MACE-MPA-0+D3(BJ) (machine-learned potential) predicts that Al2SSe [P-6m2] (ε_biax = +1.5% in the (0001) plane) has a volume per atom of 23.3 Å^3/atom. MEAM (force field) gives aluminium nitride (-1.5% [11-20] uniaxial strain) a volume per atom of 10.4 Å^3/atom. When unstrained AlN (P63mc) is measured, the volume is 10.43 Å³/atom (diffraction). PBE+U gives Al2Co3Fe12Gd2 [R-3m] a volume per atom of 13.6 Å^3/atom. DFT (LDA) gives copper zinc tin selenide [Ama2] a volume per atom of 22.2 Å^3/atom. As measured, Cu2ZnSnSe4 (I-42m) has a volume of 22.93 Å³/atom (diffraction). PET-OMat-S (machine-learned potential) predicts that GeHf2N4 [Pm] has a volume per atom of 15.4 Å^3/atom. DFT-PBEsol predicts that titanium monosilicide [Cmmm] has a volume per atom of 14.1 Å^3/atom. DFT (r2SCAN) gives Ta4AlC3 [P63/mmc] (-2.4% biaxial strain in the (0001) plane) a volume per atom of 12.4 Å^3/atom. As measured, unstrained Ta4AlC3 (P63/mmc) has a volume of 12.64 Å³/atom (293 K, diffraction). DFT-PBEsol gives As3Ga2In4Sb3 [C2] (-1.2% [001] uniaxial strain) a volume per atom of 29.1 Å^3/atom. Stillinger-Weber (force field) gives Hg4Se5Zn [R3m] a volume per atom of 26.9 Å^3/atom. GFN1-xTB (tight binding) gives wurtzite copper monoiodide [P63mc] (+2% [0001] uniaxial strain) a volume per atom of 29.9 Å^3/atom. Experimentally, unstrained CuI (P63mc) has a volume of 28.51 Å³/atom (diffraction). rVV10 predicts that germanium(II) sulfide [Fm-3m] has a volume per atom of 20.9 Å^3/atom. As measured, GeS (Pnma) has a volume of 20.48 Å³/atom (diffraction). MACE-MPA-0 (machine-learned potential) gives GeIr3RuSi3 [R3] a volume per atom of 13.4 Å^3/atom. DFT-PBEsol predicts that BaNdV2O5 [P4/mmm] has a volume per atom of 12.2 Å^3/atom. SevenNet-0 (machine-learned potential) gives monoclinic dicopper tin trisulfide (ε_biax = +2.4% in the (001) plane) a volume per atom of 20.9 Å^3/atom. When unstrained Cu2SnS3 (Cc) is measured, the volume is 20.06 Å³/atom (293 K, diffraction). PET-MAD-S 1.6 (machine-learned potential) predicts that WPb2 [P6222] (+2% biaxial strain in the (0001) plane) has a volume per atom of 22.6 Å^3/atom. MACE-MPA-0 (machine-learned potential) gives Cd2F6Hg [P-3m1] (ε_biax = -3% in the (0001) plane) a volume per atom of 14.2 Å^3/atom. DFT-PBE gives Cr3Si3V2 [Ibam] a volume per atom of 12.3 Å^3/atom. SevenNet-0 (machine-learned potential) predicts that hafnium titanate [P-4m2] has a volume per atom of 10.7 Å^3/atom. WC predicts that Bi2La3O9Ti [Cmmm] has a volume per atom of 15.3 Å^3/atom. rev-vdW-DF2 predicts that CoMo2 [Fm-3m] has a volume per atom of 15.5 Å^3/atom. DFT (r2SCAN) gives Ba3BiN [Pm-3m] a volume per atom of 34.1 Å^3/atom. DFT-PBE gives Nb3P4Ta [C2/m] a volume per atom of 16.4 Å^3/atom. DFT-PBEsol gives LuSe [P63/mmc] a volume per atom of 21.7 Å^3/atom. Experiment gives LuSe (Fm-3m) a volume of 21.67 Å³/atom (diffraction). DFT (r2SCAN) predicts that CaCd4Sb4Sr [C2/m] has a volume per atom of 29.9 Å^3/atom.